At the HSE06@PBE level, a (11-20) slab of Ga3P2As (space group P3m1) (film thickness 5.8 Å) shows an ionisation energy of 5.67 eV.
According to PBE, a freestanding sheet of hafnium diselenide has a CBM depth below vacuum of 4.94 eV.
According to PBEsol, delta-tungsten mononitride (space group P-6m2) has an atomic volume of 10.1 Å^3/atom. When it is measured, the volume is 10.23 Å³/atom (diffraction).
According to PBE0, Bi3Sb3Se2STe6 (space group Cm) has a calculated energy band gap of 0.91 eV.
At the PBE level, a (11-20) slab of CsRbTiF6 (space group P3m1) (film thickness 6.0 Å) shows a CBM depth below vacuum of 2.52 eV.
At the PBEsol level, Sb_i× in nickel diantimonide (space group Pnnm) (24-atom supercell, Ni-rich conditions) shows a defect formation enthalpy ΔH_f of 2.90 eV.
According to PBE0@PBE, a (11-20) slab of MgZnSe2 (space group R3m) (film thickness 8.2 Å) has a calculated energy band gap of 3.98 eV.
At the PBEsol level, a neutral As vacancy in rock-salt ScAs (space group Fm-3m) (32-atom cell, As-rich) shows a defect formation enthalpy ΔH_f of 3.07 eV.
At the HSE06@PBE level, the (11-20) surface of Cd2SeTe (space group P3m1) (13.3 Å film) shows a calculated energy band gap of 1.81 eV.
According to PBEsol, a (0 0 1) slab of tantalum diarsenide (space group C2/m) (film thickness 13.5 Å) has a calculated energy band gap of 0.00 eV.
According to PBEsol, Pt3S2Se4 (space group C2/m) has a lowest optical phonon frequency at Γ (imaginary shown as negative) of 63.17 1/cm.
According to r2SCAN, the (110) surface of BaPbSO6 (space group F-43m) (8.8 Å film) (remark: doubtful: the cell's symmetry or starting geometry may have kept it from a lower structure) has a density of states N(E) averaged over approximately E_F ± 0.2 eV of 1.280 states/eV per atom.